Within r²SCAN, CsCl-type LuRh(211) is found to have an E_surf of 1.75 J/m².

GdGaAl22Ge6O48 (P1, No. 1) was studied in r²SCAN, where its mean atomic volume equals 10.0 Å³ per atom.

Pt2Hg3 (R-3c) was studied in r²SCAN, where its mass density equals 16.47 g/cc, its energy above the convex hull of competing phases equals 140 meV/atom, its E_coh per atom equals 2.52 eV atom⁻¹ and its total density of states (TDOS) at EF equals 0.41 per eV per atom.

Cu2HgSiTe2S2(001) (C2, No. 5) was studied in r²SCAN, where its E_surf equals 0.33 J/m².

WAl3 (C2, No. 5) was studied in r²SCAN, where its shear modulus μ equals 85 GPa and its Young's modulus E equals 212 GPa.

Within HSE06, Ag2ScAlSi4O12 (C2, No. 5) is found to have a magnetization M of 0.00 μB per atom.

Within r2SCAN+rVV10, LuInSe2 (R-3m, No. 166) is found to have a mass density of 6.91 g/cc, an energy above the convex hull of competing phases of 39 meV/atom and an E_coh per atom of 4.59 eV atom⁻¹.

Within r²SCAN, Hf14Os20Ga11 (I4/m, No. 87) is found to have a shear modulus μ of 129 GPa and a Young's modulus E of 325 GPa.

Within r²SCAN, MoO3 (Ama2) is found to have a mass density of 3.77 g/cc, an energy above the convex hull of competing phases of 67 meV/atom and an E_coh per atom of 5.54 eV atom⁻¹. When MoO3 (orthorhombic, Pnma) is measured, the density is 4.692 g/cm³. When MoO3 (rhombic, Pnma) is measured, the cohesive energy is 5.5367 eV per atom (0 K).

Within r²SCAN, Tc3Ni (P63/mmc, No. 194) is found to have a mass density of 11.10 g/cc, an energy above the convex hull of competing phases of -62 meV/atom, an E_coh per atom of 5.98 eV atom⁻¹ and a total density of states (TDOS) at EF of 0.51 per eV per atom.

Within r²SCAN, AgF3 (C2/c, No. 15) is found to have a mass density of 4.82 g/cc, an energy above the convex hull of competing phases of 6 meV/atom and an E_coh per atom of 2.53 eV atom⁻¹.

Tl4Sr8GaNb10ReO40 (P4/m, No. 83) was studied in r²SCAN, where its magnetization M equals 0.00 μB per atom.

Within the study of doping limits (r2SCAN+rVV10, against HSE06's band edges), Sr3P2H4 (R-3m, No. 166) is found to have a p-type doping limit above the VBM of 1.12 eV, an n-type dopability limit below the conduction-band minimum (CBM) of 0.45 eV and a lower of the n-type and p-type doping limits of 0.45 eV.

Cs2Rb2BaSrTh2O8 (P2, No. 3) was studied in r²SCAN, where its formation energy per atom equals -2.77 eV atom⁻¹.

Ag3Nb4S8 (P63mc, No. 186) was studied in HSE06, where its calculated bandgap equals 0.00 eV.

Within r²SCAN, HfRe2 (P63/mmc, No. 194) is found to have a shear modulus μ of 79 GPa and a Young's modulus E of 216 GPa.

Within r²SCAN, type-I clathrate Ba4Zn3Si20(111) is found to have an E_surf of 0.87 J/m².

Within r²SCAN, BeSnAs2(100) (Pna21, No. 33) is found to have an E_surf of 0.75 J/m².

Within r²SCAN, CuNbO3(110) (C2/m, No. 12) (on: cation) is found to have a H2O adsorption energy (ΔE_ads) at a cationic metal or metalloid center of -0.72 eV, a NH3 adsorption energy (ΔE_ads) at a cationic metal or metalloid center of -0.98 eV and an E_ads(H2O) − E_ads(NH3) on a metal or metalloid ion of 0.26 eV.

Sr2ZnN2 (I4/mmm, No. 139) was studied in r2SCAN+rVV10, where its mean atomic volume equals 18.7 Å³ per atom. In experiments on it, the volume is 19.24 Å³/atom (diffraction).

Within r2SCAN+rVV10, BaBe2As2(105) (I4/mmm, No. 139) is found to have an E_surf of 0.75 J/m².

Within r²SCAN, NbPt (Pmmn, No. 59) is found to have a magnetization M of 0.00 μB per atom.

Within r²SCAN, Ni2In2O7 (Fd-3m, No. 227) is found to have a calculated bandgap of 1.28 eV.

BaZrSeS2 (P4/mbm) was studied in r2SCAN+rVV10, where its mean atomic volume equals 25.8 Å³ per atom.